{"compound": "cubic Si8Ge7C", "space_group": "No. 216", "method": "MACE-MPA-0 (machine-learned potential)", "mean atomic volume [Å³/atom]": 20.3}
{"compound": "AlBNAs", "space_group": "P-6m2", "method": "optB88-vdW", "mean atomic volume [Å³/atom]": 16.2}
{"compound": "monoclinic Zn3S2Se", "space_group": "No. 8", "method": "PBEsol", "mean atomic volume [Å³/atom]": 20.2}
{"compound": "orthorhombic VTaO4", "space_group": "No. 65", "method": "PBEsol", "mean atomic volume [Å³/atom]": 10.9}
{"compound": "hexagonal LiZn5", "space_group": "No. 189", "method": "PET-MAD-S 1.6 (machine-learned potential)", "mean atomic volume [Å³/atom]": 13.8}
{"compound": "cubic TiFeCo2", "space_group": "No. 225", "method": "MACE-MPA-0 (machine-learned potential)", "mean atomic volume [Å³/atom]": 12.3}
{"compound": "zinc-blende CdSe", "space_group": "F-43m", "observed": "CdSe (P63mc): volume 28.05 Å³/atom (diffraction)", "method": "PBE+D4", "mean atomic volume [Å³/atom]": 29.0}
{"compound": "orthorhombic HfZrMo2W2", "space_group": "No. 44", "method": "PBE", "mean atomic volume [Å³/atom]": 18.4}